ordered Hf0.5Ti0.5O2 (#11) by hybrid DFT (HSE06) -> calculated bandgap 5.20 eV [experimental value: Hf0.5Ti0.5O2 (orthorhombic, Pbcn): optical gap 3.42 eV (film, as deposited, indirect allowed transition, XPS Hf:Ti 0.48:0.52, optical absorption)]
ordered Mg0.5Zn0.25Cd0.25SnO3 (#6) by HSE06@PBE -> calculated bandgap 2.88 eV
(100) Cd2ZnSe3 surface (#119), 8.5 Å thick film by HSE06@PBE -> calculated bandgap 2.19 eV [experimental value: bulk Cd2ZnSe3 (alloy, P63mc): band gap 1.99 eV (295 K, photoluminescence)]
PdPtTe2 (R3m), (11-20) surface, 6.0 Å film by DFT (PBE) -> calculated bandgap 0.00 eV
tetradymite-type Sb2SeTe2 (#166), freestanding sheet, thickness of 2 layers by WC -> calculated bandgap 0.34 eV [experimental value: bulk Sb2SeTe2 (R-3m): band gap 0.34 eV (296 K, optical transmission)]
ordered WTe0.5S0.5Se (#6) by HSE06@PBE -> calculated bandgap 1.21 eV
ordered AlSb0.25As0.75 (#215) by PBE+D3(BJ) -> calculated bandgap 0.79 eV
(001) titanium dioxide surface (#62), 4.5 Å thick film by DFT (PBEsol) -> calculated bandgap 2.23 eV [experimental value: bulk TiO2 (anatase, I41/amd): band gap 3.2 eV (bulk)]
Ge2SSe (Pmc21) by GLLB-SC -> calculated bandgap 1.55 eV [experimental value: Ge2SSe (alloy, Pnma): band gap 1.38 eV (polarised absorption and photoreflectance)]
(11-20) ordered Ga0.4Al0.6As surface (#160), 4.1 Å thick film by DFT (PBE) -> calculated bandgap 1.79 eV
RbYCdAs2 (#36) by DFT (PBEsol) -> calculated bandgap 0.78 eV
GeSb2SeTe3 (#160) by HSEsol (remark: doubtful: the step to a band edge, which was taken from another method's bands, may not hold here) -> calculated bandgap 0.23 eV
(110) rock-salt aluminum nitride surface, 5.7 Å thick film by hybrid DFT (HSE06) -> calculated bandgap 1.95 eV [experimental value: bulk AlN (hexagonal): band gap 6.2 eV (300 K, direct)]
TlGaSeTe (Fmmm) by HSE06@PBE -> calculated bandgap 0.67 eV
(110) FeCo2Ni2 surface (#139), 7.0 Å thick film by DFT (PBE) -> calculated bandgap 0.00 eV
(110) ordered CuIn0.5Al1.5 surface (#42), 8.6 Å thick film by PBEsol+D3(BJ) -> calculated bandgap 0.00 eV